Simulation summary

fcc Cu (at 3 GPa) was studied in TPSS, where its calculated energy gap equals 0.00 eV. In experiments on Cu (Fm-3m) at ambient pressure, the band gap is 0 eV (a metal, no gap).
Within HSE06@PBE, chalcopyrite Ga0.5Al0.5As is found to have a calculated energy gap of 2.00 eV.
stishovite (SiO2) was studied in PBE0@PBE, where its calculated energy gap equals 8.26 eV. Measurements on SiO2 (P42/mnm) find an optical gap of 8.75 eV (single crystal, 290 K, optical absorption threshold).
layered LiCoO2 (R-3m) (+1.5% biaxial strain in the (0001) plane) was studied in GW (G0W0 from PBE), where its calculated energy gap equals 1.92 eV.
YAlN2 (P3m1) (-1.5% biaxial strain in the (0001) plane) was studied in GW (G0W0 from PBE), where its calculated energy gap equals 2.67 eV.
Within PBE, 4H-Au is found to have a calculated energy gap of 0.00 eV. Experimentally, Au (phase not stated) has a band gap of 0 eV (a metal, no gap).
Within r2SCAN, PbGe3O8 (Immm) is found to have a calculated energy gap of 1.03 eV.
Within rSCAN, InB3P4 (P-4m2) (remark: doubtful: so small a gap may close between the k-points) is found to have a calculated energy gap of 0.10 eV.
calcite-type ScBO3 (R-3c) was studied in PBE0, where its calculated energy gap equals 7.13 eV.
Within PBEsol, O3-NaRhO2 (+3% biaxial strain in the (0001) plane, other dimensions held) is found to have a calculated energy gap of 0.94 eV. In experiments on unstrained NaRhO2 (R-3m), the band gap is 1.8 eV (298 K, UV-vis diffuse reflectance).
Within r2SCAN, HfZrNb2N4 (P-6m2) is found to have a calculated energy gap of 0.00 eV.
rhombohedral GeTe (+2.4% biaxial strain in the (0001) plane, other dimensions held) was studied in mBJ, where its calculated energy gap equals 0.84 eV. Measurements on unstrained GeTe (distorted rock salt, R3m) find a band gap of 0.6 eV.